DFT results

PBEsol+DMFT predicts that Fe5PdNi6 (space group Cmmm) has a largest paramagnetic-state d-shell local moment at long times of 2.389 μ_B and a maximum equal-time d-shell moment of 2.669 μ_B.

LDA predicts that ordered Hg0.75Zn0.25Se (space group Amm2) has a mean atomic volume of 26 A^3/atom.

r2SCAN gives PuSi (space group Fm-3m) (remark: not the ground state) a net spin moment of 2.4 Bohr magnetons per atom. In the lab, PuSi (Pnma) shows a saturation moment per atom of 0.165 μB (saturation magnetisation).

PBEsol predicts that KAuSe2 (space group P4/mbm) has a calculated VBM–CBM gap of 0.8 eV.

PBEsol predicts that RbUO3Cl (space group P2_1/m) (under uniaxial strain of +1% in the [100] direction) has a strain energy E_s of 0.277 meV/atom and a uniaxial normal stress (compression negative) of 0.419 GPa.

r2SCAN predicts that Sb3Al5PAs7 (space group R3m) has a mean atomic volume of 26 A^3/atom.

r2SCAN+SOC predicts that Ni2GeS4 (space group Fd-3m) (+1.5% biaxial strain in the (001) plane) has a mean atomic volume of 17 A^3/atom.

PBEsol gives Y2SeO6 (space group I-42m) (-3% biaxial strain in the (110) plane, other dimensions held) a calculated lowest direct bandgap of 3.919 eV.

DD-r2SCANH predicts that CTe2 (space group Pnma) has a calculated VBM–CBM gap of 2.0 eV.

r2SCAN gives Al3NiS6 (space group R-3) a density of 3.209 g/cm3, a mean nearest-neighbour distance of 2.376 angstrom, an a-axis lattice constant of 5.999 angstrom, a unit cell dimension c of 16.54 angstrom and an Al-site bond length averaged over the 6 nearest neighbours of 2.403 angstrom.

HSE06+D3 predicts that C4H12Br4FeAs (space group F-43m) (shear strain of +1.5% between the [001] and [110] directions) has a net spin moment of 0.2 Bohr magnetons per atom.

PBEsol predicts that AgIn3Sb3 (space group I4mm) (at 1.5 GPa) has a density of states N(E) averaged over approximately E_F ± 0.2 eV of 0.484 states/eV per atom.

PBEsol predicts that Ba3Cu6SiGe2 (space group C2/m) (+2.25% biaxial strain parallel to (001)) has a density of states N(E) averaged over approximately E_F ± 0.4 eV of 0.419 states/eV per atom and a mean biaxial stress (tension positive) of 3.902 GPa.

PBEsol predicts that Sr2CuH6 (space group P-3m1) has a density of 4.207 g/cm3, a mean nearest-neighbour distance of 1.915 angstrom, an a-axis lattice constant of 5.119 angstrom, a unit cell dimension c of 4.258 angstrom and a Cu-site bond length averaged over the 6 nearest neighbours of 1.732 angstrom.

r2SCAN predicts that TaWIr6 (space group P-6m2) (-2% biaxial strain parallel to (0001)) has a mean atomic volume of 14 A^3/atom.

MACE-MPA-0 (machine-learned potential) gives Hf4GaGeC2 (space group P-6m2) an enthalpy of formation of -0.8 eV per atom.